Calculated properties

| formula | space group | system | method | remark | highest Γ-point phonon frequency [cm^-1] | expt. |
|---|---|---|---|---|---|---|
| hexagonal BaPbP | No. 187 | - | MACE-MPA-0 (machine-learned potential) | without LO-TO splitting | 150 | - |
| Cd2PI | R3m | +1.5% biaxial strain in the (0001) plane, other dimensions held | PET-OMat-S+D3(BJ) (machine-learned potential) | without LO-TO splitting | 296 | - |
| In4AlN5 | I4/mmm | - | SevenNet-0 (machine-learned potential) | without LO-TO splitting | 594 | - |
| trigonal Hf2ZrS6 | No. 164 | -0.75% uniaxial strain along [1-100] | r²SCAN+D3(BJ) | without LO-TO splitting | 358 | - |
| orthorhombic GaB3N2P2 | No. 25 | - | PET-OMAD-S+D3(BJ) (machine-learned potential) | without LO-TO splitting | 1455 | - |
| trigonal CdHg2SeTe2 | No. 156 | - | PBE | without LO-TO splitting | 148 | - |
| rhombohedral Ge3Si | No. 160 | +2.4% shear strain between [0001] and [11-20] | GFN1-xTB (tight binding) | without LO-TO splitting | 325 | - |
| orthorhombic ZrPtSi | No. 62 | +1.5% biaxial strain in the (001) plane | MACE-MPA-0 (machine-learned potential) | without LO-TO splitting | 324 | - |
| tetragonal FeCo2Ni | No. 123 | - | EAM (force field) | without LO-TO splitting | 310 | - |
| wurtzite InN | P63mc | +1.2% shear strain between [0001] and [1-100] | PET-OMat-S+D3(BJ) (machine-learned potential) | without LO-TO splitting | 555 | InN (F-43m): highest zone-centre phonon 457 cm⁻¹ (film, Raman scattering) |
| NiSi2 | Fm-3m | +1.8% shear strain between [001] and [110] | PET-OMat-S (machine-learned potential) | without LO-TO splitting | 305 | - |
| rhombohedral GaAlAsSb | No. 160 | - | revPBE | without LO-TO splitting | 311 | - |
| Zr10AlPb6Sn | P-31m | - | MACE-MPA-0 (machine-learned potential) | without LO-TO splitting | 303 | - |
| cubic BaK3 | No. 225 | - | PBE+D4 | without LO-TO splitting | 82 | - |
| MgHgS2 | R3m | -2.4% uniaxial strain along [11-20], other dimensions held | PBE+D3 | without LO-TO splitting | 364 | - |
| Cs2RbI3 | I4/mmm | - | PBE | without LO-TO splitting | 64 | - |